HSE12s+SOC predicts that Se substituting for Te (next to 4 Ba and 2 Ca) in Ba3CaTe4 in P2/c (4.17% Se) has a theoretical maximum bandgap in the neighbourhood of the Fermi energy of 1.956 eV and a theoretical E$_{gap}$ (HOMO-LUMO) of 1.956 eV.
HSE06 gives a Bi$_{\mathrm{Si}}$ center in chalcopyrite-type zinc silicon phosphide (substituted fraction x = 1/8) a theoretical maximum bandgap in the neighbourhood of the Fermi energy of 0.673 eV and a theoretical E$_{gap}$ (HOMO-LUMO) of 0.000 eV. Experimentally, undoped ZnSiP2 (chalcopyrite, I-42d) has a band gap of 2.07 eV.
PBEsol predicts that a W$_{\mathrm{V}}$ center (site 1 of 2) in V$_2$ZrCaO$_8$ in I-4m2 (substituted fraction x = 1/6) has a theoretical maximum bandgap in the neighbourhood of the Fermi energy of 2.561 eV and a theoretical E$_{gap}$ (HOMO-LUMO) of 0.000 eV.
HSE06 predicts that a Ga$_{\mathrm{Al}}$ center in zinc aluminum selenide in I4$_1$/amd (substituted fraction x = 1/8) has a theoretical maximum bandgap in the neighbourhood of the Fermi energy of 1.910 eV and a theoretical E$_{gap}$ (HOMO-LUMO) of 1.910 eV. In experiments on undoped ZnAl2Se4 (I-4), the band gap is 3.52 eV (13 K, optical energy gap).
PBEsol gives ZnCd$_7$SeTe$_7$ in Cm a theoretical maximum bandgap in the neighbourhood of the Fermi energy of 0.388 eV and a theoretical E$_{gap}$ (HOMO-LUMO) of 0.388 eV.
r2SCAN predicts that a Te$_{\mathrm{S}}$ center (site 2 of 4) in Zn$_7$MgS$_4$Se$_4$ in Cm (substituted fraction x = 1/8) has a theoretical maximum bandgap in the neighbourhood of the Fermi energy of 2.141 eV and a theoretical E$_{gap}$ (HOMO-LUMO) of 2.141 eV.
HSE06 predicts that a Cl$_{\mathrm{Se}}$ center in Hg$_2$Cd$_2$S$_3$Se in Pm (substituted fraction x = 1/4) has a theoretical maximum bandgap in the neighbourhood of the Fermi energy of 0.992 eV and a theoretical E$_{gap}$ (HOMO-LUMO) of 0.000 eV.
HSE06 predicts that a Pt$_{\mathrm{Al}}$ center (site 2 of 2) in monocalcium aluminate in P2$_1$/m (Pt doping level: 25%) has a theoretical maximum bandgap in the neighbourhood of the Fermi energy of 1.490 eV and a theoretical E$_{gap}$ (HOMO-LUMO) of 0.000 eV.
HSE06 predicts that Na substituting for Ti in LiNbO3-type MgTiO3 in R3c (1 in 8) has a theoretical maximum bandgap in the neighbourhood of the Fermi energy of 2.431 eV, a theoretical E$_{gap}$ (HOMO-LUMO) of 2.088 eV, a total magnetic moment per cell of 3 Bohr magnetons and a largest local spin magnetic moment μ$_{spin}$ of 0.644 Bohr magnetons. In experiments on undoped MgTiO3 (R-3), the band gap is 3.7 eV (298 K).
r2SCAN+SOC predicts that In$_2$Sc$_3$YN$_6$ in Pm has a theoretical maximum bandgap in the neighbourhood of the Fermi energy of 1.586 eV and a theoretical E$_{gap}$ (HOMO-LUMO) of 1.586 eV.
DD-r2SCANH gives a P$_{\mathrm{Si}}$ center in stishovite (silica) (substituted fraction x = 1/8) (remark: doubtful: a hybrid seldom loses a moment, so this one has probably kept a false state from its start) a theoretical maximum bandgap in the neighbourhood of the Fermi energy of 4.709 eV, a theoretical E$_{gap}$ (HOMO-LUMO) of 0.000 eV, a total magnetic moment per cell of 0.000 Bohr magnetons and a largest local spin magnetic moment μ$_{spin}$ of 0.000 Bohr magnetons. In experiments on undoped SiO2 (P42/mnm), the optical gap is 8.75 eV (single crystal, 290 K, optical absorption threshold).
HSE06 predicts that Ag substituting for Cu in Cu2SiS3 in Cmc21 (1 in 12) has a theoretical maximum bandgap in the neighbourhood of the Fermi energy of 2.509 eV and a theoretical E$_{gap}$ (HOMO-LUMO) of 2.509 eV. Measurements on undoped Cu2SiS3 (phase not stated) find a band gap of 2.56 eV.
HSE06 predicts that P substituting for S in Ga2SSeTe in Cm (1 in 6) has a theoretical maximum bandgap in the neighbourhood of the Fermi energy of 1.541 eV and a theoretical E$_{gap}$ (HOMO-LUMO) of 0.000 eV.
HSE06 predicts that a C$_{\mathrm{Si}}$ center in high-pressure clinoenstatite (magnesium metasilicate) in C2/c (C doping level: 8.33%) has a theoretical maximum bandgap in the neighbourhood of the Fermi energy of 6.694 eV and a theoretical E$_{gap}$ (HOMO-LUMO) of 6.694 eV. In the lab, undoped MgSiO3 (enstatite, Pbca) shows a band gap of 8.8 eV (300 K, normal-incidence specular reflectance).
HSE06 gives Ta substituting for Nb in NbAsO5 in P4/n (1 in 8) (remark: doubtful: the cell isn't fully relaxed) a theoretical maximum bandgap in the neighbourhood of the Fermi energy of 5.157 eV and a theoretical E$_{gap}$ (HOMO-LUMO) of 5.157 eV.
DD-r2SCANH gives a C$_{\mathrm{O}}$ center (site 1 of 4) in calcium dialuminate in C2/c (substituted fraction x = 1/28) a theoretical maximum bandgap in the neighbourhood of the Fermi energy of 5.263 eV, a theoretical E$_{gap}$ (HOMO-LUMO) of 5.263 eV, a total magnetic moment per cell of 2 Bohr magnetons and a largest local spin magnetic moment μ$_{spin}$ of 1.073 Bohr magnetons.